| formula | symmetry | system | theory | predicted energy of the 5d–4f luminescence of Ce³⁺ [eV] |
|---|---|---|---|---|
| Gd₃Al₅O₁₂ | Ia3̄d, no. 230 | - | an estimate of Ce³⁺'s light (PBEsol ΔSCF and a learned potential's force constants, scaled to measurement) | 2.35 |
| Gd₃GaO₆ | Cmc2₁, no. 36 | - | an estimate of Ce³⁺'s light (PBEsol ΔSCF and a learned potential's force constants, scaled to measurement) | 2.76 |
| Lu2Sn2O7 | Fd-3m | - | an estimate of Ce³⁺'s light (r²SCAN+U ΔSCF and a learned potential's force constants, scaled to measurement) | 2.89 |
| GdAlO3 perovskite | Pnma | - | an estimate of Ce³⁺'s light (r²SCAN+U ΔSCF and a learned potential's force constants, scaled to measurement) | 3.75 |
| SrY₂O₄ | Pnma, no. 62 | site: Sr | an estimate of Ce³⁺'s light (PBEsol ΔSCF and a learned potential's force constants, scaled to measurement) | 2.56 |
| La₂SiO₄Se | Pbcm, no. 57 | - | an estimate of Ce³⁺'s light (r²SCAN+U ΔSCF and a learned potential's force constants, scaled to measurement) | 3.41 |
| Gd₂O₂(CN₂) | P3̄m1, no. 164 | - | an estimate of Ce³⁺'s light (PBEsol ΔSCF and a learned potential's force constants, scaled to measurement) | 3.03 |
| CaY₂O₄ | Fd3̄m, no. 227 | - | an estimate of Ce³⁺'s light (r²SCAN+U ΔSCF and a learned potential's force constants, scaled to measurement) | 2.42 |